r2SCAN+rVV10 run on trigonal SmAl₃Br₁₂ (No. 152) finished: incompressibility = 10 GPa
r2SCAN run on monoclinic Li₂ZrO₃ (No. 12) finished: ΔHf = -2.9 eV per atom; vs expt.: Li2ZrO3 (C2/c): formation enthalpy -1777 kJ/mol (298.15 K, isoperibol solution calorimetry)
r2SCAN run on ScZr2Ga2 (P4/mbm) finished: ΔHf = -0.6 eV per atom
HSE06, on the structure from r2SCAN, of the electrons alone, at long wavelengths run on monoclinic Ti₂Si₂O₇ (No. 12) finished: birefringence = 0.073, refractive index n = 1.842
r2SCAN+rVV10 run on Sn3WO6 (P63) finished: calculated Eg = 2.0 eV
r2SCAN+U run on orthorhombic CrVO₄ (No. 63) finished: ΔHf = -2.4 eV per atom
PBEsol run on orthorhombic HfCrB₄ (No. 65) finished: incompressibility = 273 GPa
r2SCAN run on (100) cubic Sc₂InS₄ surface (No. 227) finished: γ_surf = 0.4 J/m2
Meep, on r2SCAN with the gap of HSE06 run on rhombohedral Bi₂GeTe₄ (No. 166) finished: extinction ratio of the wire grid at 193 nm = 8.4 dB, wire-grid transmittance T at λ = 193 nm = 21 %
r2SCAN run on (112̄3) rhombohedral Zr₃TaFe₈ surface (No. 160) finished: γ_surf = 2.6 J/m2
r2SCAN with independent particles and HSE06's gap run on orthorhombic Sr₂La₂O₅ (No. 64) finished: Abbe's number = 37.8
r2SCAN run on (121) perovskite ScCrO₃ surface finished: valence band maximum below the vacuum level = 5.3 eV
Meep, on r2SCAN with the gap of HSE06 run on orthorhombic BaCu₂S₂ finished: extinction ratio of the wire grid at 193 nm = 52.4 dB, wire-grid transmittance T at λ = 193 nm = 27 %
anisotropic Eliashberg theory in r2SCAN run on cubic TbPdCu₄ (No. 216) finished: anisotropic Eliashberg Tc (r2SCAN, with any spin-orbit correction) = 0.2 K
r2SCAN with independent particles and HSE06's gap, at 589 nm run on orthorhombic Ba₂In₂O₅ finished: birefringence Δn at 589 nm for a photon energy below the direct gap = 0.094, refractive index at 589 nm (for photon energies below the direct gap) = 2.06
r2SCAN run on ZrTi2N (Cmmm) finished: shear modulus = 96 GPa, E = 238 GPa